NbS$_2$Se$_2$Sn (P$\bar{3}$m1) by HSE06+D3(BJ) => C33 55.13 GPa, C44 21.67 GPa, ν$_{VRH}$ 0.221
BeHg$_3$S$_4$ (I$\bar{4}$2m) by rVV10 => C33 75.55 GPa, C44 25.99 GPa, ν$_{VRH}$ 0.352, longitudinal wave velocity of the polycrystalline aggregate 3.628 km s⁻¹, transverse sound velocity v$_t$ of the polycrystalline aggregate 1.731 km s⁻¹, θ$_D$ from the mean sound velocity 203.2 K
Al$_2$LaMgZn$_2$ (P$\bar{3}$m1) by DFT (PBEsol) => C33 100.3 GPa, C44 32.88 GPa, direction-averaged Drude plasma frequency 4.240 eV, intraband plasma energy for polarisation parallel to the basal plane 4.019 eV, c-axis unscreened plasma energy 4.652 eV, ρ$_{0λ}$ averaged over transport directions 15.41 10⁻¹⁶ Ω m²
ZnZrO3 (R-3) by DFT (PBEsol) => C33 215.5 GPa, C44 27.50 GPa, ν$_{VRH}$ 0.391, longitudinal wave velocity of the polycrystalline aggregate 6.076 km s⁻¹, transverse sound velocity v$_t$ of the polycrystalline aggregate 2.568 km s⁻¹, θ$_D$ from the mean sound velocity 382.6 K
Ca$_3$Mg (P6$_3$/mmc) by DFT (PBEsol) => C33 48.85 GPa, C44 4.27 GPa, frequency of the highest optical mode at Γ in the computed cell 189.6 1/cm, mixing energy relative to Mg and Ca in the P63/mmc structure -16.55 meV atom⁻¹, ν$_{VRH}$ 0.348, longitudinal wave velocity of the polycrystalline aggregate 4.215 km s⁻¹
Ga2Te5 (I4/m) by DFT (PBEsol) => C33 66.68 GPa, C44 17.65 GPa, ν$_{VRH}$ 0.164, longitudinal wave velocity of the polycrystalline aggregate 2.839 km s⁻¹, transverse sound velocity v$_t$ of the polycrystalline aggregate 1.800 km s⁻¹, θ$_D$ from the mean sound velocity 189.4 K
N$_5$Ta$_4$W (P$\bar{6}$m2) by DFT (PBEsol) => C33 802.0 GPa, C44 208.4 GPa, ν$_{VRH}$ 0.241, longitudinal wave velocity of the polycrystalline aggregate 6.635 km s⁻¹, transverse sound velocity v$_t$ of the polycrystalline aggregate 3.876 km s⁻¹, θ$_D$ from the mean sound velocity 584.1 K
Ag$_2$Ca$_3$ (P$\bar{3}$m1) by DFT (PBEsol) => C33 48.78 GPa, C44 15.00 GPa, direction-averaged Drude plasma frequency 3.841 eV, intraband plasma energy for polarisation parallel to the basal plane 3.712 eV, c-axis unscreened plasma energy 4.086 eV, ρ$_{0λ}$ averaged over transport directions 15.86 10⁻¹⁶ Ω m²
LiRbSe$_2$Zn (I$\bar{4}$m2) by DFT (PBEsol) => C33 43.86 GPa, C44 13.78 GPa, ν$_{VRH}$ 0.241, longitudinal wave velocity of the polycrystalline aggregate 3.433 km s⁻¹, transverse sound velocity v$_t$ of the polycrystalline aggregate 2.006 km s⁻¹, θ$_D$ from the mean sound velocity 230.8 K
Nb3Cu2 (I4/mmm) by DFT (PBEsol) => C33 299.2 GPa, C44 59.02 GPa, direction-averaged Drude plasma frequency 5.091 eV, intraband plasma energy for polarisation parallel to the basal plane 5.346 eV, ρ$_{0λ}$ averaged over transport directions 9.906 10⁻¹⁶ Ω m², ρ$_{0λ}$ within the basal plane 8.652 10⁻¹⁶ Ω m²
C$_2$N$_2$Nb$_3$Ti (I4/mmm) by DFT (PBEsol) => C33 693.0 GPa, C44 157.0 GPa, ν$_{VRH}$ 0.242, longitudinal wave velocity of the polycrystalline aggregate 8.822 km s⁻¹, transverse sound velocity v$_t$ of the polycrystalline aggregate 5.144 km s⁻¹, θ$_D$ from the mean sound velocity 776.0 K
Rb2AuBr (R-3m) by DFT (PBEsol) => C33 17.59 GPa, C44 10.06 GPa, ν$_{VRH}$ 0.296, longitudinal wave velocity of the polycrystalline aggregate 2.104 km s⁻¹, transverse sound velocity v$_t$ of the polycrystalline aggregate 1.133 km s⁻¹, θ$_D$ from the mean sound velocity 109.7 K
Hf$_5$Sn$_2$Ti (I4/mmm) by DFT (PBEsol) => C33 152.7 GPa, C44 88.84 GPa, frequency of the highest optical mode at Γ in the computed cell 177.4 1/cm, ν$_{VRH}$ 0.317, longitudinal wave velocity of the polycrystalline aggregate 3.938 km s⁻¹, transverse sound velocity v$_t$ of the polycrystalline aggregate 2.040 km s⁻¹
dipalladium silicide (Pd$_2$Si) (P4/nmm) by DFT (PBEsol) => C33 358.1 GPa, C44 51.23 GPa, direction-averaged Drude plasma frequency 3.390 eV, intraband plasma energy for polarisation parallel to the basal plane 3.486 eV, c-axis unscreened plasma energy 3.188 eV, ρ$_{0λ}$ averaged over transport directions 30.37 10⁻¹⁶ Ω m²; vs lab value: Pd2Si (P-62m): plasma energy 2.8 eV (Drude fit to optical constants)
N$_3$VW$_2$ (R32) by hybrid DFT (HSE06) => C33 859.2 GPa, C44 199.3 GPa, ν$_{VRH}$ 0.260, longitudinal wave velocity of the polycrystalline aggregate 7.341 km s⁻¹, transverse sound velocity v$_t$ of the polycrystalline aggregate 4.180 km s⁻¹, θ$_D$ from the mean sound velocity 653.5 K
InAsS4 (I-4) by DFT-LDA => C33 40.33 GPa, C44 20.79 GPa, ν$_{VRH}$ 0.287, longitudinal wave velocity of the polycrystalline aggregate 3.448 km s⁻¹, transverse sound velocity v$_t$ of the polycrystalline aggregate 1.883 km s⁻¹, θ$_D$ from the mean sound velocity 218.1 K
Au$_2$Pt$_3$ (R$\bar{3}$m) by DFT (PBEsol) => C33 321.2 GPa, C44 32.61 GPa, ν$_{VRH}$ 0.400, longitudinal wave velocity of the polycrystalline aggregate 3.860 km s⁻¹, transverse sound velocity v$_t$ of the polycrystalline aggregate 1.575 km s⁻¹, θ$_D$ from the mean sound velocity 211.7 K
Au2In3Sb (R3m) by DFT (PBEsol) => C33 97.82 GPa, C44 15.84 GPa, direction-averaged Drude plasma frequency 5.780 eV, intraband plasma energy for polarisation parallel to the basal plane 5.744 eV, c-axis unscreened plasma energy 5.851 eV, ρ$_{0λ}$ averaged over transport directions 14.19 10⁻¹⁶ Ω m²
zinc metasilicate (ZnSiO$_3$) (R32) by DFT (PBEsol) => C33 430.4 GPa, C44 86.13 GPa, ν$_{VRH}$ 0.332, longitudinal wave velocity of the polycrystalline aggregate 8.082 km s⁻¹, transverse sound velocity v$_t$ of the polycrystalline aggregate 4.054 km s⁻¹, θ$_D$ from the mean sound velocity 653.9 K
CHfW (P31m) by DFT (PBEsol) => C33 461.5 GPa, C44 144.6 GPa, ν$_{VRH}$ 0.275, longitudinal wave velocity of the polycrystalline aggregate 5.446 km s⁻¹, transverse sound velocity v$_t$ of the polycrystalline aggregate 3.035 km s⁻¹, θ$_D$ from the mean sound velocity 420.3 K
Ni$_2$Si$_2$Ta (I4/mmm) by hybrid DFT (HSE06) => C33 345.4 GPa, C44 101.4 GPa, ν$_{VRH}$ 0.314, longitudinal wave velocity of the polycrystalline aggregate 6.085 km s⁻¹, transverse sound velocity v$_t$ of the polycrystalline aggregate 3.170 km s⁻¹, θ$_D$ from the mean sound velocity 453.8 K
Hf$_2$N$_4$NbTa (P3m1) by DFT (PBEsol) => C33 570.0 GPa, C44 145.6 GPa, ν$_{VRH}$ 0.268, longitudinal wave velocity of the polycrystalline aggregate 6.428 km s⁻¹, transverse sound velocity v$_t$ of the polycrystalline aggregate 3.620 km s⁻¹, θ$_D$ from the mean sound velocity 540.8 K
ZnZr$_5$ (P$\bar{6}$2m) by hybrid DFT (HSE06) => C33 171.1 GPa, C44 48.73 GPa, ν$_{VRH}$ 0.270, longitudinal wave velocity of the polycrystalline aggregate 4.976 km s⁻¹, transverse sound velocity v$_t$ of the polycrystalline aggregate 2.792 km s⁻¹, θ$_D$ from the mean sound velocity 330.2 K
Ir$_6$TaW (P4/mmm) by DFT (PBEsol) => C33 621.4 GPa, C44 278.0 GPa, ν$_{VRH}$ 0.236, longitudinal wave velocity of the polycrystalline aggregate 5.609 km s⁻¹, transverse sound velocity v$_t$ of the polycrystalline aggregate 3.299 km s⁻¹, θ$_D$ from the mean sound velocity 446.4 K
HgZn3SSe3 (P3m1) by DFT (PBEsol) => C33 122.7 GPa, C44 20.03 GPa, ν$_{VRH}$ 0.331, longitudinal wave velocity of the polycrystalline aggregate 3.952 km s⁻¹, transverse sound velocity v$_t$ of the polycrystalline aggregate 1.986 km s⁻¹, θ$_D$ from the mean sound velocity 233.1 K
tetragonal Mg$_{2}$KGaS$_{4}$ (I$\bar{4}$2m) by DFT (PBEsol) => C33 30.66 GPa, C44 20.59 GPa, ν$_{VRH}$ 0.322, longitudinal wave velocity of the polycrystalline aggregate 4.923 km s⁻¹, transverse sound velocity v$_t$ of the polycrystalline aggregate 2.522 km s⁻¹, θ$_D$ from the mean sound velocity 296.8 K
AlC$_2$Nb$_2$Ti (P6$_3$mc) by DFT (PBEsol) => C33 319.8 GPa, C44 151.2 GPa, ν$_{VRH}$ 0.202, longitudinal wave velocity of the polycrystalline aggregate 7.947 km s⁻¹, transverse sound velocity v$_t$ of the polycrystalline aggregate 4.856 km s⁻¹, θ$_D$ from the mean sound velocity 678.4 K
SiY$_2$ (I4/mcm) by DFT (PBEsol) => C33 91.52 GPa, C44 43.34 GPa, direction-averaged Drude plasma frequency 3.171 eV, intraband plasma energy for polarisation parallel to the basal plane 3.020 eV, c-axis unscreened plasma energy 3.452 eV, ρ$_{0λ}$ averaged over transport directions 15.20 10⁻¹⁶ Ω m²
HfIn$_2$N$_2$ (R$\bar{3}$m) by rVV10 => C33 42.34 GPa, C44 3.81 GPa, ν$_{VRH}$ 0.326
CdZn6Se7 (R3m) by DFT (r2SCAN) => C33 116.8 GPa, C44 22.74 GPa, ν$_{VRH}$ 0.313, longitudinal wave velocity of the polycrystalline aggregate 4.293 km s⁻¹, transverse sound velocity v$_t$ of the polycrystalline aggregate 2.240 km s⁻¹, θ$_D$ from the mean sound velocity 260.4 K
Sc$_3$Si$_5$ (P$\bar{6}$2m) by DFT (PBEsol) => C33 181.6 GPa, C44 92.93 GPa, ν$_{VRH}$ 0.199, longitudinal wave velocity of the polycrystalline aggregate 7.844 km s⁻¹, transverse sound velocity v$_t$ of the polycrystalline aggregate 4.809 km s⁻¹, θ$_D$ from the mean sound velocity 623.4 K
Cl$_3$InK (R3) by DFT (PBEsol) => C33 18.76 GPa, C44 8.98 GPa, ν$_{VRH}$ 0.356, longitudinal wave velocity of the polycrystalline aggregate 3.103 km s⁻¹, transverse sound velocity v$_t$ of the polycrystalline aggregate 1.468 km s⁻¹, θ$_D$ from the mean sound velocity 156.9 K